Calculated properties

formula  symmetry  system  theory  remark  result  experiment
orthorhombic O2 Pb1  Pnma  -  r²SCAN+rVV10  -  heat of formation -0.98 eV/atom  O2 Pb1 (tetragonal, P42/mnm): formation enthalpy -277.4 kJ/mol (298 K)
In3GaAs4  P-4m2  +1.5% biaxial strain in the (110) plane  LDA (VWN)  -  calculated Eg 0.00 eV  unstrained In0.75Ga0.25As (alloy, F-43m): band gap 0.57 eV (12 K, band-to-band photoluminescence peak)
HfV2C2  R-3m  -  DFT-r2SCAN  -  out-of-plane (c-axis) ρλ product 21.73 10⁻¹⁶ Ω m²  -
K2AuH  R-3m  -  DFT-PBEsol  doubtful  orientationally averaged effective hole mass (harmonic average) 1.701 m0  -